Formula	Space group	measured	Theory	Remark	Result
delta-AlO(OH)	#31	shear modulus 145.2 GPa (single crystal, Brillouin scattering)	r2SCAN	-	isotropic shear modulus 150 GPa; isotropic Young's modulus 350 GPa; isotropic Poisson's ratio 0.166; elastic constant C11 440 GPa; elastic constant C12 73.4 GPa; elastic constant C33 365 GPa
ScF3	#221	-	B3LYP	-	computed band gap 8.80 eV
Ni31Si12	P321	Ni31Si12 (P321): Young's modulus 177 GPa (average in polycrystalline thin film)	revPBE+D3	-	isotropic shear modulus 83.3 GPa; isotropic Young's modulus 223 GPa; isotropic Poisson's ratio 0.337; elastic constant C11 356 GPa; elastic constant C12 182 GPa; elastic constant C13 157 GPa
HfAg	#129	-	BLYP	-	formation energy -0.11 eV/atom
orthorhombic K3SbS4	-	a = 10.731, b = 11.279, c = 7.709 Å (powder, 295 K, synchrotron X-ray diffraction, on the paper's own axes)	vdW-DF2	-	lattice constant a 10.896 Å; lattice constant b 11.528 Å; lattice constant c 7.838 Å
CuSiO3·H2O	R-3	-	BLYP	-	spin moment of Cu 0.59 μB
inverse spinel NiFe2O4	#74	NiFe2O4 (spinel, Fd-3m): highest zone-centre phonon 700 cm⁻¹ (powder, Raman)	BEEF-vdW	without LO-TO splitting	highest zone-center phonon frequency 592 cm-1
LiBaB9O15	#167	volume 11.43 Å³/atom (diffraction)	BEEF-vdW	-	volume 11.9 Å³/atom
orthorhombic SrZrO3	#62	formation enthalpy -1767.3 kJ/mol, or -3.6634 eV/atom (298 K)	PBEsol	-	formation energy -3.38 eV/atom
BiTeI	P3m1	formation enthalpy -82.58 kJ/mol, or -0.2853 eV/atom (298 K, EMF data of Aliev and Babanly 2008)	PBEsol	-	formation energy -0.34 eV/atom
CaAl2Si2O7(OH)2·H2O	Cmcm	formation enthalpy -4858.5 kJ/mol for CaAl2Si2O8(H2O)2, or -2.6503 eV/atom (lawsonite)	B3LYP	-	formation energy -2.55 eV/atom
Zn2MoO4(TeO3)	#4	-	r2SCAN+rVV10, corrected for spin-orbit coupling	-	formation energy -1.72 eV/atom